DFT results

Al5B2C2Mo (space group P3m1) was studied in r2SCAN meta-GGA, where its K0 equals 161 GPa. YMn2PdO6 (space group Immm) was studied in r2SCAN meta-GGA, where its formation energy equals -2.22 eV per atom. Li2Mn2O3 (space group I4/mmm) was studied in HSE06 hybrid DFT, where its theoretical bandgap energy equals 0.00 eV. Bi4CuPd5 (space group Pmm2) (nonmagnetic calculation) was studied in r2SCAN meta-GGA, where its average volume per atom equals 20.1 A^3/atom. potassium metaborate (KBO2) (space group R3) was studied in DFT (PBE), where its average volume per atom equals 19.9 A^3/atom. In the lab, KBO2 (R-3c) shows a volume of 14.37 Å³/atom (diffraction). barium pentafluoroaluminate (BaAlF5) (space group P2_1) was studied in HSE06 hybrid DFT, where its theoretical direct gap Eg^dir equals 10.01 eV. Within DFT (PBE), half-Heusler BiCoZr is found to have a mass density of 9.90 g/cc, an energy relative to competing phases of -119 meV/atom and a cohesive energy (E_coh) of 5.01 eV per atom. Within r2SCAN meta-GGA, La2Ru3Zn14 (space group R-3m) is found to have a mass density of 8.03 g/cc, an energy relative to competing phases of -8 meV/atom, a cohesive energy (E_coh) of 2.77 eV per atom and a DOS at the Fermi level of 0.50 per eV per atom. BLiMg (space group P6_3/mmc) was studied in r2SCAN meta-GGA, where its formation energy equals -0.09 eV per atom. Within the learned potential PET-OMATPES, at its own relaxed structure and not DFT's, NiZr3S4Cl2 (space group P31m) is found to have a MLIP-optimized volume of 20.44 A^3/atom, a formation energy E_f from a purely MLIP-based relaxation of -1.663 eV per atom and an energy relative to competing phases after MLIP-only relaxation of 61 meV/atom. Mn4Rh (space group I4/m) (transition: Néel) was studied in PBE linear response, where its linear-response Curie–Weiss temperature ΘCW equals -2677 K. Within r2SCAN meta-GGA, Hf3Os5Sc4 (space group P4/mmm) is found to have a current spin polarization (I_maj − I_min)/(I_maj + I_min) of 0.0 %. BPS3 (space group R3) was studied in r2SCANh, where its average volume per atom equals 20.2 A^3/atom. Within r2SCAN+U fit to orders, cobalt trifluoride (CoF3) (space group C222_1) (transition: Néel) is found to have a Weiss constant from a fit to ordered spin states of -463 K, a spin-wave bandwidth (total-energy mapping method) of 57 meV and a magnon velocity vm by energy-mapping analysis of 18.9 km/s. ikunolite (Bi4S3) (space group R-3m) was studied in r2SCAN+rVV10, where its average volume per atom equals 28.5 A^3/atom. Measurements on it find a volume of 27.83 Å³/atom (diffraction). As2Ba2Zn (space group Ibam) was studied in an optimally tuned hybrid (PBE-based, with a spin-orbit correction), where its theoretical optimally tuned hybrid-functional separation between the lowest direct gap and the fundamental gap equals 0.10 eV. IO6RbRu (space group Imma) was studied in r2SCAN meta-GGA, where its mass density equals 5.24 g/cc and its cohesive energy (E_coh) equals 3.72 eV per atom. SrLaDyMgS5 (space group Cmc21) was studied in DFT (PBE) (remark: 4f moments left out), where its net magnetic moment μ equals 0.00 μ_B/atom. Within r2SCAN meta-GGA, Eu2LiN2Rh (space group Pmmm) is found to have a net magnetic moment μ of 2.25 μ_B/atom. Te2Cl (space group C2/m) was studied in r2SCAN+rVV10, where its average volume per atom equals 31.8 A^3/atom. ordered PbTe0.75Se0.25 (space group R3m) was studied in r2SCAN+rVV10, where its mass density equals 8.02 g/cc, its energy relative to competing phases equals 20 meV/atom and its cohesive energy (E_coh) equals 3.34 eV per atom. B2Be2N5P (space group C2) was studied in r2SCAN meta-GGA, where its formation energy equals -1.15 eV per atom. Within r2SCAN+rVV10, Ag3CuF6 (space group I4/m) is found to have a largest site-resolved magnetic moment of 1.04 Bohr magnetons, a magnetic polarization J of 0.00 T and a min(E_non-FM) − EFM of -31 meV per magnetic atom. NbNiP2 (space group Pnma) was studied in r2SCAN meta-GGA, where its formation energy equals -0.80 eV per atom. Within r2SCAN+rVV10, cadmium indium sulfide (CdIn2S4) (space group Fd-3m) (gap: G0W0, wavelength: 480, thickness: 500) is found to have a theoretical Kane energy at the minimum direct band gap of 0.00 eV. Cl5LuRb2 (space group Fddd) was studied in DFT (PBE), where its formation energy equals -2.14 eV per atom. HgNi4Th (space group F-43m) was studied in r2SCAN meta-GGA, where its net magnetic moment μ equals 0.00 μ_B/atom. Within r2SCANh, ordered RaZr0.5Ti0.5O3 (space group Amm2) is found to have an average volume per atom of 14.6 A^3/atom. A15 Mo3Os was studied in DFT (PBE), where its K0 equals 288 GPa. Within r2SCAN meta-GGA, CuNiO2 (space group I4_1/amd) is found to have a net magnetic moment μ of 0.00 μ_B/atom. Ni11Zn (space group C2/m) was studied in r2SCAN meta-GGA, where its theoretical bandgap energy equals 0.00 eV. Within r2SCAN+rVV10, manganese telluride (MnTe) (space group P2_1/m) is found to have a formation energy of -0.53 eV per atom. Experiment gives MnTe (NiAs type, P63/mmc) a formation enthalpy of -111.3 kJ/mol.